crystal & symmetry & theory & remark & result & experiment \\
\hline
hexagonal BaSrZr$_{2}$S$_{6}$ & P$\bar{6}$m2, No. 187 & DFT-PBE & - & volumetric mass density 3.929 g/cc; average distance from each atom to its closest neighbor 2.733 Å; a-axis length 6.847 Å; c lattice constant 6.242 Å; ⟨d$_{NN}$⟩ (Zr site, 6-fold coordination) 2.561 Å & - \\
cubic Ni & Fd$\bar{3}$m, No. 227 & DFT-PBE & - & volumetric mass density 8.490 g/cc; average distance from each atom to its closest neighbor 2.433 Å; a-axis length 6.507 Å; average distance from the Ni site to the atoms in its nearest-neighbour shell 2.545 Å & Ni (Fm-3m): density 8.9 g/cm³ (fibre) \\
tetragonal ScAu$_{2}$ & I4/mmm, No. 139 & DFT-PBE & - & volumetric mass density 12.98 g/cc; average distance from each atom to its closest neighbor 2.885 Å; a-axis length 3.567 Å; c lattice constant 8.825 Å; ⟨d$_{NN}$⟩ (Sc site, 10-fold coordination) 2.918 Å & a = 3.508, c = 8.725 Å (MoSi2 type) \\
tetragonal Sr$_{2}$HfTiO$_{6}$ & P4/mbm, No. 127 & DFT-PBEsol & - & volumetric mass density 6.519 g/cc; average distance from each atom to its closest neighbor 2.111 Å; a-axis length 5.612 Å; c lattice constant 8.048 Å & - \\
Cr$_{2}$AlB$_{2}$ MAB phase & - & DFT-PBEsol & - & volumetric mass density 5.484 g/cc; average distance from each atom to its closest neighbor 2.009 Å; a-axis length 2.902 Å; b 10.98 Å; c lattice constant 2.901 Å; ⟨d$_{NN}$⟩ (Cr site, 6-fold coordination) 2.152 Å & a = 2.939, b = 11.06, c = 2.971 Å (powder X-ray diffraction, on the paper's own axes) \\
rock-salt HfN & - & DFT (LDA) & - & volumetric mass density 14.34 g/cc; a-axis length 4.467 Å; ⟨d$_{NN}$⟩ (Hf site, 6-fold coordination) 2.234 Å & density 14 g/cm³ (theoretical density), a = 4.518 Å (fcc) \\
tetragonal Tl$_{2}$PbSnI$_{6}$ & P4/mmm, No. 123 & DFT-PBE & - & volumetric mass density 4.978 g/cc; average distance from each atom to its closest neighbor 3.365 Å; a-axis length 6.296 Å; c lattice constant 12.59 Å; ⟨d$_{NN}$⟩ (Tl site, 12-fold coordination) 4.454 Å & - \\
tetragonal CuMn$_{2}$O$_{3}$ & I4/mmm, No. 139 & DFT-PBE & - & volumetric mass density 5.920 g/cc; average distance from each atom to its closest neighbor 2.121 Å; a-axis length 3.082 Å; c lattice constant 13.08 Å; ⟨d$_{NN}$⟩ (Mn site, 6-fold coordination) 2.166 Å & - \\
calcite-type FeCO$_{3}$ & - & DFT-PBE & not the ground state & volumetric mass density 3.891 g/cc; average distance from each atom to its closest neighbor 1.469 Å; a-axis length 4.721 Å; c lattice constant 15.37 Å; ⟨d$_{NN}$⟩ (Fe site, 6-fold coordination) 2.151 Å & density 3.9 g/cm³ (siderite, given as specific gravity), a = 4.686, c = 15.362 Å (single crystal, single-crystal X-ray diffraction) \\
trigonal In$_{2}$AlAs$_{3}$ & P$\bar{3}$m1, No. 164 & DFT-PBEsol & - & volumetric mass density 6.304 g/cc; average distance from each atom to its closest neighbor 2.736 Å; a-axis length 3.923 Å; c lattice constant 19.02 Å; ⟨d$_{NN}$⟩ (As site, 6-fold coordination) 2.767 Å & - \\
monoclinic K$_{2}$BiSbTe$_{4}$ & C2/m, No. 12 & DFT-PBEsol & - & volumetric mass density 5.402 g/cc; average distance from each atom to its closest neighbor 3.185 Å; a-axis length 16.57 Å; b 4.469 Å; c lattice constant 7.725 Å; lattice angle β of the conventional cell 98.86 ° & - \\
CrGeSeTe & R3m & DFT-PBEsol & - & volumetric mass density 6.358 g/cc; average distance from each atom to its closest neighbor 2.722 Å; a-axis length 3.942 Å; c lattice constant 19.28 Å; ⟨d$_{NN}$⟩ (Cr site, 3-fold coordination) 2.636 Å & - \\